Calculated properties

Q: What does PBE give for O4 Sn1 Te1 (space group Cmmm)?
A: The formation enthalpy is -1.19 eV atom⁻¹.

Task: estimate the PBE result for a freestanding sheet of In1 Sb1 Te3 (strained -1.5% along both in-plane axes).
Answer: strain-induced change in total energy 3.842 meV/atom and mean normal membrane stress (tension positive) -1.162 N/m

Task: estimate the PBE result for Sr2AlTaO6 (space group P4/mmm) (remark: doubtful).
Answer: directional harmonic mean hole mass ⟨1/m_h*⟩⁻¹ 1.264 m₀

Task: estimate the HSE06@PBE result for strontium hafnium zirconium oxide (Sr2HfZrO6) (space group P4/mmm).
Answer: calculated energy gap 5.36 eV

Task: estimate the PBE result for cesium lanthanum tantalum oxide (Cs2LaTa2O8) (space group P4/mmm) (-1.6% axial strain in the [100] direction).
Answer: lattice constant c 15.51 angstrom, density 6.353 g/cm3, average nearest-neighbor distance ⟨d_NN⟩ 2.310 angstrom, distance from cesium to the closest atom in its first coordination shell 3.239 angstrom, maximum first-shell bond length around cesium 3.346 angstrom and average strain perpendicular to the loading direction 0.302 %

Task: estimate the CHGNet 0.3.0 (machine-learned potential) result for Ruddlesden-Popper Ba2PbO4 (space group I4/mmm).
Answer: bulk modulus B_0 85 GPa

Task: estimate the SevenNet-l3i5 (machine-learned potential) result for scandium indium gallium sulfide (Sc2InGaS6) (space group R3) (remark: without LO-TO splitting).
Answer: highest-frequency Γ mode without LO–TO splitting 329 cm-1

Task: estimate the MACE-MPA-0 (machine-learned potential) result for zinc-blende AlP (-0.8% (111) biaxial strain).
Answer: V/N 20.4 Å³ per atom

Q: What does SCAN give for Li8VO6 (space group R-3) (+2% biaxial strain in the (0001) plane, other dimensions held)?
A: The total magnetic moment per atom is 0.07 Bohr magnetons per atom.

Q: What does PBE give for O4 Si1 Sn1 (space group Cc) (-1.5% [100] uniaxial strain, lateral dimensions fixed)?
A: The calculated energy gap is 2.82 eV.

Q: What does GFN1-xTB (tight binding) give for Al2 As1 In1 P2 (space group Imm2) (remark: without LO-TO splitting)?
A: The highest-frequency Γ mode without LO–TO splitting is 398 cm-1.

Q: What does PBEsol give for Ca3 P1 Sb1 (space group Pmm2) ((010) plane strained biaxially by -2.25%, remaining dimensions unchanged) (remark: without LO-TO splitting)?
A: The highest-frequency Γ mode without LO–TO splitting is 287 cm-1.

Q: What does r²SCAN+D3(BJ) give for cubic SrF2?
A: The directional harmonic mean hole mass ⟨1/m_h*⟩⁻¹ is 2.390 m₀.

Q: What does WC give for Hf2 N2 O1 (space group C2/c) (remark: doubtful: it includes the strain energy of another functional's geometry)?
A: The formation enthalpy is -2.47 eV atom⁻¹.

Q: What does PBE give for ZrTa2 intermetallic (space group Fd-3m)?
A: The V/N is 20.4 Å³ per atom.

Task: estimate the PBEsol result for Ga2 In2 P1 Sb3 (space group Amm2) (+0.8% (001) biaxial strain).
Answer: lattice parameter a 4.391 angstrom, b-axis length 8.736 angstrom, lattice constant c 12.26 angstrom, density 5.405 g/cm3, average nearest-neighbor distance ⟨d_NN⟩ 2.590 angstrom and distance from indium to the closest atom in its first coordination shell 2.643 angstrom

Task: estimate the PBEsol result for PbCoOSe (space group Cmcm).
Answer: V/N 18.2 Å³ per atom

Q: What does HSE06@PBE give for gamma-Si3N4 (space group Fd-3m) (+1.6% (001) biaxial strain)?
A: The calculated lowest direct band-gap energy E_dir is 4.415 eV.
In experiments on unstrained Si3N4 (c (cubic), Fd-3m), the band gap is 4.8 eV.

Q: What does GFN1-xTB (tight binding) give for rock-salt TiN (space group Fm-3m) (+1.5% biaxial strain in the (001) plane)?
A: The strain-induced change in total energy is 5.158 meV/atom and the ⟨σ_∥⟩ (tension positive) is 5.457 GPa.

Q: What does HSE06 give for cubic K2SnCl6 (space group Fm-3m) (+2.25% biaxial strain in the (001) plane)?
A: The calculated lowest direct band-gap energy E_dir is 3.760 eV.

Q: What does PET-MAD-S 1.6 (machine-learned potential) give for vanadium tantalum silicide (VTaSi2) (space group Pmmm)?
A: The Voigt–Reuss–Hill shear modulus is 81.96 GPa, the isotropic Young's modulus in the Voigt–Reuss–Hill (VRH) scheme is 210.4 GPa, the polycrystalline Poisson's ratio ν (Hill average) is 0.284, the longitudinal sound velocity v_l (polycrystalline) is 5.686 km s⁻¹, the polycrystalline shear wave velocity is 3.123 km s⁻¹ and the Debye temperature (elastic) is 427.7 K.

Q: What does HSE06@PBE give for Pb2HfZrO6 (space group Fm-3m)?
A: The calculated energy gap is 3.51 eV.

Q: What does MACE-MPA-0 (machine-learned potential) give for Sr2TiPbO6 (space group P4/mmm)?
A: The Voigt–Reuss–Hill shear modulus is 72.24 GPa, the isotropic Young's modulus in the Voigt–Reuss–Hill (VRH) scheme is 184.2 GPa, the stiffness matrix element C11 is 235.1 GPa, the stiffness matrix element C12 is 97.94 GPa, the stiffness matrix element C13 is 78.80 GPa and the stiffness matrix element C33 is 244.7 GPa.

Task: estimate the WC result for gadolinium yttrium silicide (GdYSi4) (space group I-4m2) (under +3.38% shear between [001] and [100]).
Answer: electronic density of states near the Fermi level (within about 0.2 eV) 0.471 states/eV per atom, spin polarization around the Fermi energy -13.93 % and highest spin magnetic moment among all atomic sites 6.878 Bohr magnetons

Q: What does PBEsol give for manganese nickel fluoride (MnNiF4) (space group Cmmm) (-1% (001) biaxial strain) (remark: doubtful)?
A: The electron band mass is 2.03 m₀.

Q: What does PBE give for KI (space group Fm-3m) (at 8 GPa)?
A: The calculated lowest direct band-gap energy E_dir is 4.787 eV.
Experimentally, KI (Fm-3m) at ambient pressure has a band gap of 6.3 eV (direct).

Task: estimate the PET-OMat-S (machine-learned potential) result for zirconium niobium oxide (ZrNbO4) (space group R-3m) (-2.25% axial strain in the [11-20] direction).
Answer: V/N 10.9 Å³ per atom

Q: What does PBEsol give for γ-Ge3N4?
A: The lattice parameter a is 8.232 angstrom, the density is 6.523 g/cm3 and the average nearest-neighbor distance ⟨d_NN⟩ is 1.925 angstrom.
In experiments on it, a = 8.213 Å (powder, X-ray diffraction) and the density is 6.57 g/cm³ (γ, spinel).

Q: What does LDA give for Ge2SbInTe5 (space group P3m1) (P3m1 order with 10% unlike pairs) (remark: doubtful: it includes the strain energy of another functional's geometry)?
A: The E − E(P3m1 order, 20% unlike pairs) is 1.973 meV/atom.

Task: estimate the PBEsol result for Pt3RhAl4 intermetallic (space group R3).
Answer: electronic density of states near the Fermi level (within about 0.2 eV) 0.459 states/eV per atom

Q: What does rev-vdW-DF2 give for AlBN2 (space group Amm2) (at 4 GPa)?
A: The lattice parameter a is 2.789 angstrom, the b-axis length is 5.659 angstrom, the lattice constant c is 4.977 angstrom, the density is 2.782 g/cm3, the average nearest-neighbor distance ⟨d_NN⟩ is 1.532 angstrom and the distance from nitrogen to the closest atom in its first coordination shell is 1.412 angstrom.

Q: What does PET-MAD-S 1.6 (machine-learned potential) give for cesium aluminum hydride (CsAlH4) (space group Cmc21)?
A: The V/N is 16.4 Å³ per atom.